According to r2SCAN, the (010) CuInSeS surface (Cc) (slab thickness = 8.0 Å) has an electron affinity of 4.22 eV.

According to HSE06+D3(BJ), a (112̄0) slab of ZnSiAsSb (around 8 Å in thickness, indices relative to the ordered structure's axes, outermost As exchanged for P) has an electron affinity of 4.43 eV.

According to optB88-vdW, a nanosheet of Bi₂Sb₂SeSTe₄ (Cm) (2L) (remark: doubtful) has an electron affinity of 5.57 eV.

At the PBEsol level, the (100) ordered Hf₀.₅Zr₀.₅O₂ surface (P2₁) (slab thickness = 10.1 Å) shows an electron affinity of 3.72 eV.

According to LDA, the (100) surface plane of matlockite (PbFCl) (P4/nmm) (slab thickness = 8.1 Å) has an electron affinity of 3.26 eV.

According to HSEsol, a sheet of WMoSe4 (Pmma) (1 layer) has an electron affinity of 3.58 eV.

At the PBEsol level, the (112̄0) O3-potassium chromium disulfide surface (slab thickness = 7.2 Å) shows an electron affinity of 3.19 eV.

According to WC, the (110) zincblende Si₀.₅Ge₀.₅ surface (hydrogen-terminated film, 3.9 Å thick) has an electron affinity of 2.60 eV.

According to PBE, the (11-20) surface of AgAlS2 (P3m1) (8.7 Å film) has an electron affinity of 4.44 eV.

According to PBE+D3(BJ), the (112̄0) ordered Ga₀.₂Al₀.₈Sb surface (R3m) (slab thickness = 4.3 Å) has an electron affinity of 3.68 eV.

According to r2SCAN, the (110) zincblende aluminum phosphide surface (slab thickness = 13.6 Å) has an electron affinity of 4.64 eV.

According to AM05, a sheet of Bi3SbTe6 has an electron affinity of 4.31 eV.

According to PBEsol, a nanosheet of Ga₆Te₃SeS₂ (remark: doubtful) has an electron affinity of 4.34 eV.

At the PBE level, the (112̄0) YCuOTe surface (P3m1) (slab thickness = 8.0 Å) shows an electron affinity of 2.52 eV.

At the PBE+D3(BJ) level, a nanosheet of ordered MoS₁.₅Te₀.₅ (Cm) (2L) (remark: doubtful) shows an electron affinity of 5.33 eV.

At the PBE level, a nanosheet of Sn₃S₂Se₄ (C2/m) (2L) shows an electron affinity of 5.07 eV.

At the PBEsol level, the (100) Ga₄AlPAs₄ surface (I4̄m2) (slab thickness = 6.0 Å) shows an electron affinity of 4.98 eV.

At the HSE06@PBE level, a sheet of Mo4Se5S3 (Cm) (1 layer) (remark: doubtful) shows an electron affinity of 3.49 eV.

According to AM05, the (112̄0) ordered Hg₀.₅Zn₀.₅S surface (R3m) (slab thickness = 7.9 Å) has an electron affinity of 4.00 eV.

At the PBEsol level, the (010) silica surface (Pna2₁) (slab thickness = 10.6 Å) shows an electron affinity of 4.26 eV. Experiment gives SiO2 (phase not stated) an electron affinity of 0.9 eV.

According to r2SCAN+D3(BJ), a nanosheet of ordered In₀.₅Ga₀.₅S (R3m) (4L) (remark: doubtful) has an electron affinity of 4.09 eV.

According to HSE06, the (001) surface of HfVO4 (P21) (14.9 Å film) (remark: doubtful: the step to a band edge, which was taken from another method's bands, may not hold here) has an electron affinity of 2.19 eV.

At the HSE06 level, a nanosheet of Sn₂MgCdO₄ (remark: doubtful) shows an electron affinity of 3.45 eV.

According to PBE, the (100) surface of ZrO2 (Pca21) (5.3 Å film) (remark: doubtful: a label or description may not fit the structure that was computed) has an electron affinity of 3.33 eV. In the lab, ZrO2 (phase not stated) shows an electron affinity of 2.4 eV.

At the HSE06@PBE level, the (101̄0) InGaS₃ surface (R32) (slab thickness = 7.4 Å) shows an electron affinity of 4.78 eV.

At the LDA level, a nanosheet of indium monoselenide (R3m) (2L) shows an electron affinity of 4.93 eV. Measurements on InSe (layered, R3m) find an electron affinity of 4.45 eV (few layers).

At the HSE06@PBE level, the (110) beta-silicon carbide surface (hydrogen-terminated film, 20.1 Å thick) shows an electron affinity of 3.17 eV.

At the PBE level, the (010) ordered Sn₀.₅Ge₀.₅N surface (Ima2) (slab thickness = 11.7 Å) shows an electron affinity of 3.84 eV.

At the PBE+D3(BJ) level, the (110) lithium arsenide surface (Fm3̄m) (slab thickness = 10.8 Å) shows an electron affinity of 3.01 eV.

At the PBE level, the (112̄0) CaFI surface (P6₃/mmc) (slab thickness = 8.3 Å) shows an electron affinity of 2.19 eV.

At the PBEsol level, the (001) surface of Ga2Al2SiO8 (C2/m) (22.5 Å film) shows an electron affinity of 5.09 eV.

According to PBEsol+D3(BJ), a neutral S-on-Sn antisite in a sheet of SnS2 (36-atom cell) has an electron affinity of 5.26 eV.